DFT results

According to MACE-MPA-0 (machine-learned potential), Sr3BiO6 (R-3) (+0.5% uniaxial strain along [0001]) has a cell volume per atom of 17.3 Å³ per atom.
At the MACE-MPA-0 (machine-learned potential) level, Bi2GaIn (Ama2) shows a cell volume per atom of 35.7 Å³ per atom.
At the PET-OMat-S (machine-learned potential) level, AlIr5 (P4/mmm) shows a cell volume per atom of 14.9 Å³ per atom.
At the hybrid DFT (HSE06) level, Ag2NbTa3W2 (Pmm2) (at 3 GPa) shows a cell volume per atom of 17.1 Å³ per atom.
At the r²SCAN+D3(BJ) level, C18H4Cl4N4S4 (P-1) (at 2 GPa) (remark: doubtful: the cell isn't fully relaxed) shows a cell volume per atom of 12.2 Å³ per atom. In the lab, C18H4Cl4N4S4 (P-1) at ambient pressure shows a volume of 13.47 Å³/atom (93 K, diffraction).
According to SOGGA, PbSn8 (I4/mmm) has a cell volume per atom of 26.4 Å³ per atom.
According to DFT (r2SCAN), BaBi2O6Sr (Cm) has a cell volume per atom of 16.2 Å³ per atom.
At the mBEEF level, RbAgHgTe2 (I-4m2) shows a cell volume per atom of 33.2 Å³ per atom.
At the DFT-PBEsol level, Al3Ga4P3Sb4 (R3m) (-0.8% equibiaxial strain in (0001)) shows a cell volume per atom of 24.8 Å³ per atom.
At the PET-OMAD-S (machine-learned potential) level, Al4InRu5 (P4/mmm) shows a cell volume per atom of 13.8 Å³ per atom.
At the PET-OMat-S (machine-learned potential) level, Ag5Co4Nb (P4/mmm) shows a cell volume per atom of 15.2 Å³ per atom.
At the hybrid DFT (HSE06) level, SSeU (Pnma) (+1.5% uniaxial strain parallel to [100]) shows a cell volume per atom of 22.2 Å³ per atom.